Calculated properties

[r2SCAN meta-GGA] Al1 Cr1 Fe2 (F-43m): energy of formation = 0.0 eV/atom
[r2SCAN meta-GGA] Mg1 O4 Pt1 Zn1 (Imma): shear modulus = 65 GPa, Young's modulus = 173 GPa
[r2SCAN+rVV10, with independent particles] Bi2 Ga2 Sn1 (I4/mmm): film's extinction coefficient k at 248 nm = 2.77, film's refractive index n at 248 nm = 0.48
[r2SCAN meta-GGA] Hg4 Na3 Tl2 (Cccm): energy of formation = -0.2 eV/atom
[time-dependent r2SCAN] F7 Mo1 Sr1 Zn1 (P21/c): main peak of electron energy loss by TDDFT = 30.0 eV
[r2SCAN+rVV10] As1 Ca1 Sn1 (P4/nmm): volume = 27 Å³/atom
[r2SCAN meta-GGA] zirconium monotelluride (P-6m2): energy of formation = -1.0 eV/atom
[r2SCAN meta-GGA] Fe2 La2 Te5 (Cmc21): bulk modulus = 52 GPa
[Boltzmann equation in r2SCAN+U] RaCu(AsO4)F (P212121): share of the lattice thermal conductivity that is tunnelling between modes at 300 K by the Boltzmann equation in r2SCAN+U = 21.65 %, mean width of the phonons, as a share of their frequency, in r2SCAN+U at 300 K = 3.6 %
[r2SCAN+rVV10 with the gap of G0W0 from r2SCAN, with independent particles] Ge1 In4 Sb2 Te1 (I-42m), gap: G0W0, wavelength: 193, period: 100, width: 30, height: 150: film's refractive index n at 193 nm = 0.90, film's extinction coefficient k at 193 nm = 2.17
[HSE06 hybrid DFT] Be2 Ho2 O7 Si1 (P-421m) (remark: 4f levels left out): calculated band gap = 6.9 eV
[r2SCAN+rVV10] Ag2 Ge1 Te4 Tl2 (P2/c), (101) surface plane (remark: perhaps lowered by a distortion): surface energy = 0.2 J/m2
[r2SCAN meta-GGA] ScNb2O6 (P21/c): mean screening shift of O 1s = 0.52 eV
[r2SCAN meta-GGA] Dy1 In4 Pt4 (P63/mmc) (remark: 4f moments left out): net moment = 0.0 μB/atom
[Boltzmann equation in r2SCAN] GdScS3 (Pnma) (remark: without scattering by spins): ratio of the best direction's lattice thermal conductivity to the worst's at 300 K by the Boltzmann equation in r2SCAN = 1.16, lattice thermal conductivity in its worst direction at 300 K by the Boltzmann equation in r2SCAN = 2.02 W/(m K), mean lattice thermal conductivity in r2SCAN at 300 K = 2.14 W/(m K)
[r2SCAN+U] Ag1 Ca1 O4 V1 (Pnma): volume = 14 Å³/atom; vs experiment: volume = 13.83 Å³/atom (diffraction)
[r2SCAN meta-GGA] Bi1 O6 Sr2 Tm1 (P21/c), (010) surface plane: surface energy = 1.3 J/m2
[ensemble Monte Carlo (on r2SCAN's valleys corrected by HSE06)] Al1 As1 S1 Zn1 (R3m): fall of the electrons' velocity between the field of its maximum and twice that field = 25 %, maximum drift velocity of electrons = 1.591 10⁷ cm/s, field at which electrons reach 90% of their maximum velocity = 33 kV/cm, electron mobility along the field by Monte Carlo = 680 cm²/(V s), field at the electrons' peak velocity = 47 kV/cm, mean energy of electrons at 100 kV/cm = 0.452 eV
[r2SCAN meta-GGA] Al1 Cd1 Sb1 Te2 Zn1 (Cm): net moment = 0.0 μB/atom
[Boltzmann equation in r2SCAN] MgZn2S3 (Cc), temperature: 300: mean lattice thermal conductivity in r2SCAN at 300 K = 14.3 W/(m K), lattice thermal conductivity in its worst direction at 300 K by the Boltzmann equation in r2SCAN = 13.17 W/(m K), ratio of the best direction's lattice thermal conductivity to the worst's at 300 K by the Boltzmann equation in r2SCAN = 1.19, mean width of the phonons, as a share of their frequency, at 300 K by the Boltzmann equation in r2SCAN = 1.37 %
[r2SCAN+U with the gap of HSE06, with independent particles] α-MnMoO4-type chromium vanadate: film's extinction coefficient k at 365 nm = 0.00, film's refractive index n at 365 nm = 2.60
[r2SCAN meta-GGA] GaV3O9 (C2/c), (11-2) surface (remark: perhaps lowered by a distortion): surface energy = 0.8 J/m2
[r2SCAN+rVV10] Ag1 F4 O1 V1 (P21/c): energy of formation = -2.5 eV/atom
[r2SCAN+rVV10] Pb1 Si3 Te4 (Pm-3m): shear modulus = 41 GPa, Young's modulus = 97 GPa
[r2SCAN with the coupling to phonons] Al2 C1 Nb3 (P4132): Sommerfeld coefficient γ in r2SCAN, with any correction for spin-orbit coupling = 5.37 mJ/(mol K²)
[r2SCAN meta-GGA] Hf2MoGe2 (P4/mbm): density = 11.45 g/cm³, energy above competing phases = -2 meV/atom, cohesive energy = 5.89 eV/atom, states at Fermi level = 0.27 per eV per atom
[DFT-LDA] Au1 Ge4 (Ccce), compare: elements: volume in LDA = 18.21 Å³ per atom, formation energy in LDA = 0.101 eV per atom
[r2SCAN meta-GGA] magnesium aluminate spinel: static permittivity = 8; vs experiment: static permittivity = 8.2 (spinel, ceramic, at 1 MHz)
[Boltzmann equation in r2SCAN+rVV10] Ca2 In2 S4 Se1 (P-3m1): share of the lattice thermal conductivity that is tunnelling between modes at 300 K by the Boltzmann equation in r2SCAN = 1.98 %, ratio of the lattice thermal conductivity in r2SCAN with dispersion forces at 300 K in the best direction to that in the worst = 4.89, lattice thermal conductivity in its worst direction at 300 K by the Boltzmann equation in r2SCAN = 2.03 W/(m K), mean width of the phonons, as a share of their frequency, in r2SCAN with dispersion forces at 300 K = 1.4 %, mean lattice thermal conductivity at 300 K by the Boltzmann equation in r2SCAN = 7.31 W/(m K)
[r2SCAN+U] low-temperature tetragonal La2NiO4: net moment = 0.0 μB/atom
[r2SCAN+U] CrVO4-type VPO4 (Cmcm): free path beyond which half of the heat is carried at 600 K by the Boltzmann equation in r2SCAN+U = 18.3 nm, share of the heat-carrying phonons' scattering that is by four-phonon collisions at 600 K by the Boltzmann equation in r2SCAN+U = 7.0 %
[r2SCAN+U] Fe1 Mg1 O10 Ti4 (Amm2): net moment = 0.0 μB/atom